First-principles data

palladium trifluoride (PdF$_{3}$) (space group R$\bar{3}$c), under biaxial strain of +2.4% in the (10$\bar{1}$0) plane | PET-OMat-S (machine-learned potential) | volume 14.2 Å3/atom [measured: unstrained PdF3 (R-3c): volume 12.78 Å³/atom (diffraction)]
HgSnBi$_{2}$ (space group I$\bar{4}$2d) | GGA-PBEsol | volume 37.8 Å3/atom
Ta$_{5}$V$_{2}$ (space group I4/mmm) | PET-OMAD-S (machine-learned potential) | volume 16.4 Å3/atom
Tl$_{2}$NiH$_{4}$ (space group I4/mmm) | GGA-PBEsol | volume 13.0 Å3/atom
BaNb2O6 (space group Pmma) | PET-MAD-S 1.6+D3(BJ) (machine-learned potential) | volume 13.9 Å3/atom [measured: BaNb2O6 (P21/c): volume 13.86 Å³/atom (diffraction)]
Mo$_{6}$Ni$_{7}$ (space group R$\bar{3}$m), +3% strain applied along the [1$\bar{1}$00] axis | GGA-PBEsol | volume 12.6 Å3/atom
SnSi$_{2}$C$_{3}$ (space group P3m1) | rev-vdW-DF2 | volume 12.9 Å3/atom
CoSn (space group C2/m) | GGA-PBEsol | volume 15.9 Å3/atom
V$_{2}$Mn$_{3}$Al (space group P4/mmm) | GGA-PBEsol | volume 11.8 Å3/atom
chalcopyrite AgInSe2 (space group I-42d), +0.8% uniaxial strain along [001] | HSE | volume 28.3 Å3/atom [measured: unstrained AgInSe2 (I-42d): volume 27.00 Å³/atom (diffraction)]
CaLaIrPt (space group Amm2) | vdW-DF-C09 | volume 22.6 Å3/atom
AgSi$_{2}$As$_{3}$ (space group Cc) | GGA-PBEsol | volume 22.1 Å3/atom
FePbTeO$_{6}$ (space group P312) | r²SCAN | volume 13.4 Å3/atom
Fe6Co2MnNi (space group I4mm), I4mm order with 57% unlike pairs | MEAM (force field) | volume 11.7 Å3/atom
Mn3Si (space group P63/mmc), spins parallel | GGA-PBEsol | volume 10.9 Å3/atom [measured: Mn3Si (Fm-3m): volume 11.71 Å³/atom (diffraction)]
CoPdNi (space group Imm2), -1.6% biaxial strain in the (001) plane | GGA-PBEsol | volume 11.7 Å3/atom
tetradymite-type Bi$_{2}$Te$_{2}$Se, +4.5% strain applied along the [11$\bar{2}$0] axis | PET-MAD-S 1.6+D3(BJ) (machine-learned potential) | volume 32.9 Å3/atom
Sc$_{5}$MnPd$_{4}$ (space group P4/mmm), spins antiparallel between neighbouring (110) planes | GGA-PBEsol | volume 17.0 Å3/atom
Cd6SSeTe4 (space group #156) | GGA-PBEsol | volume 31.6 Å3/atom
ordered TiGa$_{0.5}$Al$_{1.5}$ (space group R$\bar{3}$m) | HSE | volume 15.6 Å3/atom
LuGa$_{2}$Al$_{4}$P$_{7}$ (space group Imm2), pressure: 2 GPa | CHGNet 0.3.0 (machine-learned potential) | volume 21.3 Å3/atom
HfTa$_{4}$C$_{3}$N (space group Cm), +0.5% strain applied along the [100] axis | PET-OMAD-S (machine-learned potential) | volume 12.1 Å3/atom
C$_{4}$H$_{6}$N$_{2}$O$_{4}$ (space group P$\bar{1}$), pressure: 1 GPa | r2SCAN+D3(BJ)-ATM | volume 8.3 Å3/atom [measured: C4H6N2O4 (P-1) at ambient pressure: volume 9.08 Å³/atom (150 K, diffraction)]
AlB2-type molybdenum diboride | r²SCAN | volume 8.7 Å3/atom [measured: volume 8.14 Å³/atom (diffraction)]
CoPt4 (space group I4/mmm), -0.8% biaxial strain in the (001) plane | EAM (force field) | volume 14.1 Å3/atom
SrMg$_{2}$Ti$_{2}$O$_{7}$ (space group Cm), Cm-type order, 50% pairs of dissimilar atoms | rigid-ion Morse (force field) | volume 11.7 Å3/atom
PtPd$_{3}$Ni$_{4}$ (space group I4/mmm), under biaxial strain of -1.5% in the (001) plane | GGA-PBEsol | volume 12.5 Å3/atom
ordered Mg$_{0.25}$Hg$_{0.75}$Se$_{0.75}$Te$_{0.25}$ (space group P3m1) | LAK | volume 31.8 Å3/atom
ordered W$_{0.25}$Mo$_{0.75}$Se$_{0.75}$Te$_{1.25}$ (space group P3m1), under biaxial strain of +1.5% in the (0001) plane | rev-vdW-DF2 | volume 24.0 Å3/atom
Hf$_{4}$CO$_{2}$N (space group P4/mmm) | MACE-MPA-0 (machine-learned potential) | volume 11.9 Å3/atom
Ti$_{2}$Te$_{3}$ (space group R$\bar{3}$) | GGA-PBEsol | volume 23.8 Å3/atom
LaHfNO2 (space group I212121), at 2.5 GPa | PET-OMat-S+D3(BJ) (machine-learned potential) | volume 13.6 Å3/atom